cubic GeTe (space group Fm-3m, No. 225)
functional: HSE06
calculated band gap: 0.48 eV
lab value: GeTe (distorted rock salt, R3m): band gap = 0.6 eV

TlCsF$_3$ (space group Fm-3m, No. 225)
functional: HSE06
calculated band gap: 3.33 eV